1. HfB (hafnium monoboride) (Cmcm): DFT-LDA volume per atom 12.4 Å³ per atom
2. Cs2AgTaSe4 (Fddd): optPBE-vdW volume per atom 36.4 Å³ per atom
3. MgSc4Zr (P4/mmm): DFT (PBEsol) volume per atom 23.0 Å³ per atom
4. K2PtS2 (Cmc21): DFT-LDA volume per atom 23.0 Å³ per atom; vs experiment: K2PtS2 (Immm): volume 23.82 Å³/atom (diffraction)